Computed values

Crystal; Symmetry; System; experiment; Theory; Remark; Result
TaNb5N6; P-6; -; -; SCAN; -; D(E) averaged from about 0.4 eV below to about 0.4 eV above E_F 0.130 states/eV per atom
ordered Cd₀.₂₅Zn₀.₇₅S₀.₅Te₀.₅; Cmm2, No. 35; +2% biaxial strain parallel to (010); -; r²SCAN; -; calculated VBM–CBM gap 1.18 eV
AlB2-type scandium diboride; P6/mmm, No. 191; -; -; PBE; -; "basal-plane ρλ 9.399 10⁻¹⁶ Ω m²; ρλ along the c-axis 11.44 10⁻¹⁶ Ω m²"
TiSiC₂; P3m1, No. 156; -1.2% biaxial strain parallel to (0001); -; RPBE; doubtful; effective mass of electrons 0.34 m₀
BiNb2AsS4; P-3m1; -; -; WC; doubtful: it includes the strain energy of another functional's geometry; formation energy per atom -0.90 eV per atom
WMo2; P-3m1; +3% uniaxial strain along [0001]; -; PET-OMat-S (machine-learned potential); -; "strain energy 11.60 meV/atom; uniaxial stress σ (positive in tension) 7.513 GPa"
monoclinic hafnium oxide; -; -; formation enthalpy = -1144.7 kJ/mol (monoclinic, 298 K); r²SCAN; doubtful: it includes the strain energy of another functional's geometry; formation energy per atom -3.80 eV per atom
Cs₃La₃Si₂I₄; Cc, No. 9; -; -; r²SCAN; -; volume per atom 45.5 Å3/atom
MgZn4S4Se; R3m; -; -; AM05; doubtful: it includes the strain energy of another functional's geometry; formation energy per atom -0.83 eV per atom
Al₂BN₃; P3m1, No. 156; -; -; PBEsol; -; "ρ_calc 3.288 g/cc; average nearest-neighbor distance 1.719 angstrom; length of lattice vector a 2.947 angstrom; length of lattice vector c 14.34 angstrom; avg. NN distance at the B site (4 neighbors) 1.713 angstrom"
LiAgFeTe₂; C2/m, No. 12; under 6 GPa; -; LDA; not the ground state; magnetic moment per atom 0.58 Bohr magnetons per atom
Ni4GeSi3; Pm; -; -; rSCAN; -; D(E) averaged from about 0.2 eV below to about 0.2 eV above E_F 0.284 states/eV per atom
Sn3P4; P63/m; -; -; PET-OMat-S (machine-learned potential); -; B_0 36 GPa
ordered Mg₀.₅Zn₀.₅O; Pmn2₁, No. 31; -; -; PBEsol; -; "polycrystalline shear modulus in the Voigt-Reuss-Hill approximation 35.43 GPa; Young's modulus E in the Hill approximation 96.78 GPa"
BeCdSSe; R3m; -; -; GLLB-SC; -; directionally averaged hole effective mass (harmonic mean) 0.453 m₀
WCrP₂Cl₂; P-6m2, No. 187; -; -; LDA; -; D(E) averaged from about 0.2 eV below to about 0.2 eV above E_F 0.829 states/eV per atom
Ca₄Fe₉O₁₇; C2, No. 5; -; -; PBE+U; -; maximum spin magnetic moment on a single atom 4.290 μB
Sr₂SnTiO₆; Fm-3m, No. 225; uniaxially strained by +2.4% along [110], zero transverse strain; -; rigid-ion Morse (force field); -; "strain energy 6.362 meV/atom; uniaxial stress σ (positive in tension) 6.500 GPa"
C15 LaNi2; Fd-3m; -; a = 7.387 Å (MgCu2 type); PBE; -; "length of lattice vector a 7.374 angstrom; ρ_calc 8.491 g/cc; average nearest-neighbor distance 2.757 angstrom; minimum first-shell coordination distance d_min of La 3.057 angstrom; maximum distance from La to its first-shell neighbors 3.193 angstrom"
KLaTi₂O₆; Amm2, No. 38; +1% biaxial strain parallel to (001); -; PBEsol; -; "maximum distance from O to its first-shell neighbors 2.023 angstrom; strain along the (001) plane normal -0.668 %"
ordered Hf₀.₅Zr₀.₅S₀.₅Se₁.₅; P3m1, No. 156; -; -; PBE+D3(BJ); -; volume per atom 23.6 Å3/atom
rhombohedral lanthanum aluminate; -; -; formation enthalpy = -1801.6 kJ/mol (perovskite, 298 K); MACE-MPA-0 (machine-learned potential); -; formation energy per atom -3.47 eV per atom
fergusonite YNbO4; C2/c; -; volume = 12.22 Å³/atom (diffraction); r²SCAN; -; volume per atom 12.3 Å3/atom
BaAl₄; I4/mmm, No. 139; -; -; revPBE; -; lowest zone-centre optic mode frequency (negative when imaginary) 75.54 1/cm